According to HSE06, CsCrAs2S7 (C2) (remark: not the ground state) has a density of 2.936 g/cm³, a mean distance to the nearest neighbour of 2.321 Å, a lattice constant a of 8.906 Å, a lattice constant b of 9.961 Å, a lattice constant c of 7.170 Å and a β of the conventional cell of 96.05 °. At the GFN1-xTB (tight binding) level, Nb11Ta (Immm, orthorhombic) shows a volume of 18.8 Å³/atom. According to r2SCAN, InGa5P2Sb4 (P3m1) (at 4 GPa) has a volume of 25.3 Å³/atom. At the r²SCAN+D3(BJ) level, NbZrSe2Te2 (Cm) shows a mean distance from the Nb site to its 6 nearest neighbours of 2.721 Å. At the r2SCAN level, Cs3FeO4 (I4/mmm, tetragonal) shows a hole mass (harmonic mean over directions) of 1.775 m_e and a largest spin moment on one atom of 3.063 μB. At the PBEsol level, Ba2MnSe4 (Fmmm) (-3% uniaxial strain along [100], other dimensions held) (remark: not the ground state) shows a net magnetic moment of 0.00 μB/atom. In the lab, CuNi2Sn (Fm-3m) shows a volume of 13.05 Å³/atom (diffraction). At the r2SCAN level, CuNi2Sn (P4/mmm, tetragonal) shows a volume of 13.0 Å³/atom. According to optB88-vdW, CK2P2 (C2/m, monoclinic) has a calculated band gap of 1.58 eV. At the vdW-DF3-opt1 level, Hf3Ru4Ge4 (Immm) (on the lattice of Hf3Ni4Ge4) shows a density of states within about 0.4 eV of the Fermi level of 0.557 states/eV per atom. According to LDA, Ga2TeSe (P-6m2) has a formation energy of -0.40 eV/atom. Measurements on Ar (fcc, Fm-3m) at ambient pressure find a band gap of 14.2 eV. According to LDA, fcc Ar (Fm-3m) (at 1.5 GPa) has a calculated smallest direct gap of 8.288 eV. At the r²SCAN+D3(BJ) level, Cl6OSTi (P-1, triclinic) ((001) in-plane biaxial strain of -2%) shows a volume of 23.8 Å³/atom.